DFT results

crystal & space group & system & theory & volume [Å³ per atom] & experiment \\
\hline
Lu2SbO2 & I4/mmm & - & r2SCAN meta-GGA & 18 & - \\
RbMg4Sb3 & P4/mmm & P = 4 GPa & optB86b-vdW & 27 & - \\
InGa4PAs4 & R3m & P = 3 GPa & r2SCAN+D4 & 22 & - \\
IrIn6 & P4/mmm & - & GGA-PBEsol & 24 & - \\
Ba2Sr2AsSbBr2 & P2/m & - & HSE06 hybrid DFT & 39 & - \\
Ta5Zr & Cmmm & - & GGA-PBEsol & 18 & - \\
AgCNSe & Pnnm & - & r2SCAN meta-GGA & 22 & - \\
Ga6As5Sb & P-4m2 & - & r2SCAN+D3(BJ)-ATM & 23 & - \\
La2RhAuC & P4/mmm & - & r2SCAN meta-GGA & 22 & - \\
CsK2TlCl4 & P2/m & - & r2SCAN meta-GGA & 34 & - \\
TiPtCu4 & F-43m & - & HSE06 hybrid DFT & 13 & - \\
blue gold (AuIn2) & - & - & SOGGA11 & 24 & volume 22.91 Å³/atom (diffraction) \\